formula  space group  case  lab value  method  remark  maximum zone-center phonon frequency (no LO-TO splitting) [cm^-1]
Ir2CuGa intermetallic  No. 225  in the unit cell of Ir2CuAl  -  PET-OMat-S (machine-learned potential)  without LO-TO splitting  227
rhombohedral BN  -  -  highest zone-centre phonon 1366 cm⁻¹ (rhombohedral, ABC stacking, powder, Raman spectroscopy)  GFN1-xTB (tight binding)  without LO-TO splitting  1255
chalcopyrite AgAlS2  I-42d  at 0.5 GPa  -  r²SCAN+D3(BJ)  without LO-TO splitting  456
Ti2SiC  No. 123  +0.5% uniaxial deformation along [100]  -  SevenNet-l3i5 (machine-learned potential)  without LO-TO splitting  527
SnSi7C8  P-4m2  -  -  GFN1-xTB (tight binding)  without LO-TO splitting  795
WPt2Cu  Pmmm  -  -  EAM (force field)  without LO-TO splitting  192
K3TaSe3S  No. 8  -  -  HSE  without LO-TO splitting  434
indium manganese cadmium fluoride In2MnCdF6  No. 225  -  -  MACE-MPA-0 (machine-learned potential)  not the ground state; without LO-TO splitting  436
Ta3In intermetallic  No. 123  -  -  GGA-PBEsol  without LO-TO splitting  184
Rb2PdOSe  No. 44  [010], [001] shear strain component = +1.8%  -  PET-OMat-S (machine-learned potential)  without LO-TO splitting  388
ScCo2Sn intermetallic  No. 225  -  -  PET-OMat-S (machine-learned potential)  without LO-TO splitting  257
CaTlO6Br  P312  -  -  GAM  without LO-TO splitting  603
CdHg2S2Se  No. 36  -  -  GGA-PBEsol  without LO-TO splitting  281
zirconium platinum antimonide ZrPt5Sb  No. 123  -  -  HSE  without LO-TO splitting  216
LiIn3As2Te2  P-4m2  -  -  PET-OMat-S (machine-learned potential)  without LO-TO splitting  309
HfIr2Cu intermetallic  No. 123  -  -  r²SCAN  without LO-TO splitting  205
Al3BP4  No. 25  -  -  GGA-PBEsol  without LO-TO splitting  645
beryllium magnesium selenide Be2Mg3Se5  No. 160  -  -  r²SCAN  without LO-TO splitting  547
ordered Mg0.5Zn0.5S0.75Se0.25  No. 6  +1.6% uniaxial deformation along [010]  -  GGA-PBEsol  without LO-TO splitting  353
PtSn3S7Se  No. 160  -  -  r²SCAN  without LO-TO splitting  335
strontium nitride SrN6  No. 70  -  -  GGA-PBEsol  without LO-TO splitting  2169
HgZnSe2  Cm  at 1 GPa  -  GGA-PBEsol  without LO-TO splitting  222
rocksalt SrO  -  [001], [110] shear strain component = +2.4%  unstrained SrO (Fm-3m): highest zone-centre phonon 224 cm⁻¹  rigid-ion Morse (force field)  without LO-TO splitting  301
SrCd2F6  P-31m  -  -  vdW-DF3-opt2  without LO-TO splitting  402
potassium calcium antimonide KCa4Sb3  No. 123  -  -  GGA-PBEsol  without LO-TO splitting  210
ScAgCuIn intermetallic  No. 216  -  -  GGA-PBEsol  without LO-TO splitting  215
potassium lithium mercury sulfide KLiHgS2  No. 119  -  -  PET-MAD-S 1.6 (machine-learned potential)  without LO-TO splitting  306
ordered CdSn0.5Si0.5Sb2  No. 121  -  -  MACE-MPA-0 (machine-learned potential)  without LO-TO splitting  279
BaIn2SnO6  R3  -  -  GGA-PBEsol  without LO-TO splitting  633
YNi2Zn intermetallic  No. 166  -  -  SevenNet-l3i5 (machine-learned potential)  without LO-TO splitting  250
LaTlS2  R-3m  -  -  vdW-DF3-opt1  without LO-TO splitting  243
NiFe intermetallic  No. 65  -  -  MACE-MPA-0 (machine-learned potential)  without LO-TO splitting  244